DFT results

Calculations on rosiaite-type strontium metaantimonate (-1.5% biaxial strain in the (0001) plane) with HSE06@PBE yield a calculated bandgap energy of 4.77 eV. As measured, unstrained SrSb2O6 (P-31m) has a band gap of 5.0 eV (powder, optical).
With DFT (LDA), we obtain for In2Te3 (space group Cc) (on the lattice of Ga2Te3) a calculated bandgap energy of 0.15 eV. As measured, unstrained In2Te3 (F-43m) has a band gap of 1.2 eV.
With DFT-PBE, we obtain for CoNiAl2 (space group P4/mmm) (+3% shear strain between [100] and [001]) a calculated bandgap energy of 0.00 eV.
Calculations on Fe2PtNi (space group Cmmm) (-1% biaxial strain in the (010) plane) with DFT-PBE yield a calculated bandgap energy of 0.00 eV.
With DFT-PBEsol, we obtain for Zr4InAlN2 (space group P-6m2) a calculated bandgap energy of 0.00 eV.
Calculations on K4HgP2 (space group R-3m) with HSE06@PBE yield a calculated bandgap energy of 1.52 eV.
Calculations on ordered In0.75Ga0.25Se (space group P3m1) (-2% uniaxial strain along [1-100]) with PBE+D3(BJ) yield a calculated bandgap energy of 0.44 eV.
Calculations on In5Ga3Se6S2 (space group P3m1) with HSE06@PBE yield a calculated bandgap energy of 1.16 eV.
With PBE0@PBE, we obtain for Ga3AlO6 (space group Cm) a calculated bandgap energy of 5.22 eV. In experiments on Al0.5Ga1.5O3 (alloy, monoclinic beta, C2/m), the band gap is 5.15 eV (film, XPS energy loss onset).
Calculations on ordered HgS0.5Se0.5 (space group P3m1) (-1.5% biaxial strain in the (0001) plane) with WC yield a calculated bandgap energy of 0.00 eV.
With HSE03, we obtain for MgLa4P4O (space group P-43m) (on the lattice of MgY4P4O) a calculated bandgap energy of 0.18 eV.
With r2SCANh, we obtain for Y2Al3B3N8 (space group Pm) a calculated bandgap energy of 2.48 eV.
Calculations on AgCuSn2 (space group P-3m1) with DFT-PBEsol yield a calculated bandgap energy of 0.00 eV.
Calculations on ordered MoSe0.5Te1.5 (space group P21/m) with LDA (VWN) yield a calculated bandgap energy of 0.00 eV.
Calculations on yttrium niobate (space group P-4m2) with GW (G0W0 from PBE) yield a calculated bandgap energy of 2.78 eV. As measured, YNbO4 (C2/c) has a band gap of 4.1 eV (powder, absorption edge and luminescence excitation).
Calculations on CaCdGeP2 (space group P63mc) (-1% uniaxial strain along [11-20]) with DFT-PBEsol yield a calculated bandgap energy of 0.00 eV.
With GLLB-SC, we obtain for MgI2O6 (space group P3) (+1.6% biaxial strain in the (0001) plane) a calculated bandgap energy of 5.43 eV.
Calculations on NaLiMg2F6 (space group Amm2) (at 2.5 GPa) with HSE06@PBE yield a calculated bandgap energy of 9.65 eV.
Calculations on ordered Ga0.5Al0.5Bi (space group P3m1) (-4.5% uniaxial strain along [0001], other dimensions held) with DFT-PBE yield a calculated bandgap energy of 0.00 eV.
With HSE06@PBE, we obtain for ordered Hg0.5Zn0.5S (space group P3m1) (+0.8% uniaxial strain along [0001]) a calculated bandgap energy of 1.26 eV.
With rev-vdW-DF2, we obtain for NbWMo2S8 (space group Imm2) (+3% biaxial strain in the (010) plane) a calculated bandgap energy of 0.00 eV.
Calculations on α-molybdenum digermanide with WC yield a calculated bandgap energy of 0.00 eV. Experiment gives MoGe2 (phase not stated) a band gap of 0 eV (metallic, no gap).
Calculations on TiGeO4 (space group Cmmm) (+1% biaxial strain in the (010) plane, other dimensions held) with GW (G0W0 from PBE) yield a calculated bandgap energy of 2.78 eV.
Calculations on yttrium oxide (space group Pccn) with DFT-r2SCAN yield a calculated bandgap energy of 3.66 eV. When Y2O3 (Ia-3) is measured, the band gap is 5.8 eV.